Simulation summary

r²SCAN gives triclinic SrW2O7 [P-1] an atomic volume of 14 Å^3/atom.

r²SCAN predicts that tetragonal Ge2SiO6 [P-421m] has an atomic volume of 9 Å^3/atom.

r²SCAN predicts that orthorhombic Nb3Si [Cmcm] (non-spin-polarized) has an atomic volume of 17 Å^3/atom. As measured, Nb3Si (Pm-3m) has a volume of 18.79 Å³/atom (diffraction).

r²SCAN gives ZrSi3 [Cmcm] an atomic volume of 17 Å^3/atom.

r²SCAN gives LiAg2F6 [C2/c] an atomic volume of 13 Å^3/atom.

r²SCAN predicts that TiO2 [Pnma] has an atomic volume of 16 Å^3/atom. Measurements on TiO2 (P42/mnm) find a volume of 10.41 Å³/atom (diffraction).

r2SCAN+U gives HgSc5Cr5F30 [P1] an atomic volume of 15 Å^3/atom.

r2SCAN+rVV10 predicts that monoclinic Ir2AsO5 [C2/m] has an atomic volume of 11 Å^3/atom.

r²SCAN predicts that triclinic Ba2CuTaTe5 [P1] has an atomic volume of 34 Å^3/atom.

r²SCAN gives orthorhombic ZrGaSi2 [Pmma] an atomic volume of 18 Å^3/atom.

r²SCAN predicts that monoclinic GaHf3N5 [P21/m] has an atomic volume of 13 Å^3/atom.

LDA predicts that hexagonal HfNb3Mn4Ge4 [P-62m] has an atomic volume of 14 Å^3/atom.

r2SCAN+rVV10 gives monoclinic NiP2Se7 [C2/m] an atomic volume of 26 Å^3/atom.

r2SCAN+rVV10 gives BiSc3O6 [Pmc21] an atomic volume of 12 Å^3/atom.

r2SCAN+rVV10 gives triclinic Hg5GaP2O [P-1] an atomic volume of 23 Å^3/atom.

r²SCAN predicts that hexagonal MgAl2TiO6 [P63mc] has an atomic volume of 10 Å^3/atom.

r²SCAN predicts that MnRu3Si4 [R3] has an atomic volume of 13 Å^3/atom.

r²SCAN predicts that tetragonal MnCo2Ir [P4mm] has an atomic volume of 12 Å^3/atom.

r2SCANh predicts that monoclinic SiB5C [Cm] has an atomic volume of 8 Å^3/atom.

r²SCAN predicts that tetragonal Sc2FeCoRu2Sb2 [P-4m2] has an atomic volume of 15 Å^3/atom.

r²SCAN gives Al3C [P21/c] an atomic volume of 14 Å^3/atom.

r²SCAN predicts that orthorhombic SrTcAs2 [Imm2] has an atomic volume of 22 Å^3/atom.

r²SCAN gives tetragonal Mn2NiCu2 [P42/m] an atomic volume of 12 Å^3/atom.

r2SCAN+rVV10 predicts that triclinic Zr3Se5 [P-1] has an atomic volume of 24 Å^3/atom.